Calculated properties

Calculations on orthorhombic PdMo5TiTa (Immm, No. 71) (at the lattice parameters of TaTiNb5Pd) with r2SCAN meta-GGA yield a theoretical band gap of 0.0 eV.

Calculations on Ti4TaCrC4 (P3m1) with HSE06 hybrid DFT (remark: doubtful) yield a V/N of 12 Å³ per atom.

Calculations on monoclinic Bi2SrO4 (C2/m, No. 12) (-3% biaxial strain parallel to (100), zero out-of-plane strain) with HSE06+D3 yield a theoretical band gap of 3.9 eV.

With DFT (PBEsol), we obtain for tetragonal Al5Ni2RuCo2 (P4mm, No. 99) a V/N of 12 Å³ per atom.

With DFT (PBEsol), we obtain for orthorhombic PdFe5Pt2 (Imm2, No. 44) (at the lattice parameters of Mn2Fe5Pd) (remark: doubtful) an electronic DOS in a window of about ±0.2 eV centered on the Fermi energy of 1.401 states/eV per atom, a spin polarisation near the Fermi level of 24.95 % and a largest local magnetic moment (spin contribution) of 1.643 μ_B.

With DFT (PBEsol), we obtain for hexagonal Ga2U (P6/mmm, No. 191) (remark: doubtful: the cell's symmetry or starting geometry may have kept it from a lower structure) a density of 11.64 g/cm3, a mean nearest-neighbour distance of 2.747 Å, a unit-cell parameter a of 4.692 Å, a c-axis length of 2.824 Å and a mean bond length between the Ga site and its 11 nearest neighbours of 2.919 Å. Experimentally, it has a density of 10.3 g/cm³ (AlB2 type, 298 K, X-ray density, X-ray diffraction) and a = 4.213, c = 4.012 Å.

With r²SCAN+SOC, we obtain for Sr2PtHg (R3m) (remark: doubtful: it includes the strain energy of another functional's geometry) a formation enthalpy of -0.6 eV per atom.

With HSE06+D3, we obtain for tetragonal NbVO5 (P4/nmm, No. 129) a theoretical band gap of 3.0 eV.